Compound, Space group, Case, Functional, Remark, Result, experiment
In₆TiHfSc₄, "I4/mmm, No. 139", -, r²SCAN, -, lowest zone-centre optic mode frequency (negative when imaginary) 67.24 cm-1, -
LuLaSe₃, "Pnma, No. 62", -, SG4, -, hole effective mass (harmonic mean over directions) 0.357 mₑ, -
K₂SeS, "P6₃mc, No. 186", (0001) in-plane biaxial strain of +1.5%, r²SCAN, without LO-TO splitting, highest optical phonon frequency at Γ 359 cm-1, -
CdMg₂O₃, "Immm, No. 71", -, vdW-DF-cx, -, mean atomic volume 11 Å³/atom, -
Zn2Cd2Se3Te, Pm, -, SCAN, -, hole effective mass (harmonic mean over directions) 0.240 mₑ, -
SnSSe, "P2₁/m, No. 11", -, GW (G0W0@HSE06), -, calculated E_gap 1.8 eV, "SnSSe (alloy, P-3m1): band gap = 1.59 eV (nanostructure, diffuse reflectance)"
In₅NP₂As₂, "R3m, No. 160", P = 1 GPa, r²SCAN, -, mean atomic volume 24 Å³/atom, -
Pb₂CdS₃, "Immm, No. 71", (001) in-plane biaxial strain of +0.8%, SevenNet-l3i5 (machine-learned potential), -, mean atomic volume 25 Å³/atom, -